Calculated properties

formula & symmetry & case & method & result & measured \\
\hline
MgAgAs-type HfNiSn & - & - & DFT-PBEsol & shear modulus (Hill average) 84.31 GPa; Young's modulus (Hill average) 210.9 GPa; elastic constant C11 265.5 GPa; elastic constant C12 78.83 GPa; elastic constant C44 78.76 GPa & shear modulus = 65.9 GPa (half-Heusler, isotropic polycrystal, printed as c44, RUS), Young's modulus = 161.1 GPa (half-Heusler, polycrystal, hot-pressed, RUS) \\
Li4Zn4PN3 & P-43m & - & DFT-PBEsol & shear modulus (Hill average) 58.76 GPa; Young's modulus (Hill average) 148.1 GPa; highest zone-centre vibration of the computed cell 563.5 cm⁻¹; energy of mixing from LiZnP and LiZnN in the F-43m structure 99.81 meV/atom; Poisson's ratio (Hill average) 0.260; longitudinal speed of sound in a polycrystal 6.294 km/s & - \\
rock-salt BaO & Fm-3m & at 1.5 GPa & DFT-PBEsol & shear modulus (Hill average) 38.85 GPa; Young's modulus (Hill average) 101.1 GPa; elastic constant C11 150.2 GPa; elastic constant C12 52.45 GPa; elastic constant C44 33.31 GPa & BaO (Fm-3m) at ambient pressure: C11 = 126.1 GPa (experimental value quoted from Madelung's handbook), C12 = 50 GPa, C44 = 35.5 GPa (single crystal, 293 K, ultrasonic); BaO (rock salt, Fm-3m) at ambient pressure: shear modulus = 36.79 GPa (296 K, adiabatic, Hill average of single-crystal constants, ultrasonic pulse) \\
Cu & - & - & EAM (force field) & shear modulus (Hill average) 47.96 GPa; Young's modulus (Hill average) 128.9 GPa; elastic constant C11 170.0 GPa; elastic constant C12 121.8 GPa; elastic constant C44 75.80 GPa; Poisson's ratio (Hill average) 0.344 & shear modulus = 48 GPa (fcc), Young's modulus = 125 GPa (annealed), C11 = 170 GPa (fcc, single crystal, 298 K), C12 = 123 GPa (fcc, single crystal, 298 K), C44 = 75.6 GPa (fcc, single crystal, 298 K), Poisson's ratio = 0.343 (A1 (fcc)) \\